{"formula": "LiNbO3-type ZnGeO3", "sg": "R3c", "xc": "TPSS", "volume [Å³/atom]": 9.8}
{"formula": "triclinic Li₁₄Fe₂O₉", "sg": "P1", "xc": "r²SCAN", "maximum atom-resolved spin moment [Bohr magnetons]": 3.450}
{"formula": "hexagonal BaInBO₃F₂", "sg": "P6̄2c", "xc": "r²SCAN", "heat of formation [eV per atom]": -2.93}
{"formula": "MgCuO2", "sg": "P-6m2", "case": "+2% biaxial strain in the (0001) plane", "xc": "r²SCAN", "electronic DOS in a window of about ±0.2 eV centered on the Fermi energy [states/eV per atom]": 0.420, "Fermi velocity averaged over the Fermi surface [10⁵ m/s]": 2.839, "average in-plane stress (σxx + σyy)/2 (tensile > 0) [GPa]": 4.361}
{"formula": "B2 TiRu", "case": "at p = 3 GPa", "xc": "PET-OMat-S (machine-learned potential)", "remark": "without LO-TO splitting", "highest optical phonon frequency at Γ [cm-1]": 222}
{"formula": "hexagonal SiO₂", "sg": "P6₂22", "xc": "PBE", "volume [Å³/atom]": 14.0, "experiment": "volume = 13.23 Å³/atom (diffraction)"}
{"formula": "hexagonal RhCu", "sg": "P6̄m2", "xc": "AM05", "calculated energy band gap [eV]": 0.00}
{"formula": "tetragonal PbTiO₃", "sg": "P4mm", "case": "+3.6% biaxial strain in (100), no Poisson relaxation", "xc": "LDA", "average nearest-neighbor distance [Å]": 1.997, "min. Pb–1NN distance [Å]": 2.473, "first-shell Pb bond distance (max.) [Å]": 2.836}
{"formula": "hexagonal HCdOBr", "sg": "P6₃mc", "case": "using the HCdOCl cell parameters", "xc": "HSE06@PBE", "calculated energy band gap [eV]": 2.73}
{"formula": "Mn3Zn2In", "sg": "P4/mmm", "case": "on the lattice of Mn3Zn2Al", "xc": "PBE", "total magnetic moment per atom [Bohr magnetons per atom]": 1.35}
{"formula": "tetragonal Nb₂ZrCN₂", "sg": "I4/mmm", "xc": "PBEsol", "heat of formation [eV per atom]": -1.16}
{"formula": "tetragonal Pb₂TiNbO₆", "sg": "P4/mmm", "xc": "MACE-MPA-0 (machine-learned potential)", "remark": "without LO-TO splitting", "highest optical phonon frequency at Γ [cm-1]": 455}
{"formula": "LiLaZrTiO6", "sg": "P2/m", "xc": "r²SCAN", "heat of formation [eV per atom]": -3.31}
{"formula": "orthorhombic Sr₂HfZrO₆", "sg": "Amm2", "xc": "PBEsol", "calculated minimum direct energy gap [eV]": 3.808}
{"formula": "rhombohedral Si₂CGe", "sg": "R3m", "case": "(0001)-plane biaxial strain: +1%", "xc": "PBE", "lattice strain perpendicular to the (0001) planes [%]": -0.474}
{"formula": "monoclinic B₂NAs", "sg": "Pm", "xc": "PET-MAD-S 1.6 (machine-learned potential)", "remark": "doubtful: it relaxed to a cell whose proportions differ from the given one's by over 8%", "volume [Å³/atom]": 10.1}